Benchmark for Ba2FeV2O8(OH) (P21/m)

Volume: calculated: r2SCAN+U 13.72 Å³/atom | expt.: 13.64 Å³/atom (293 K, diffraction)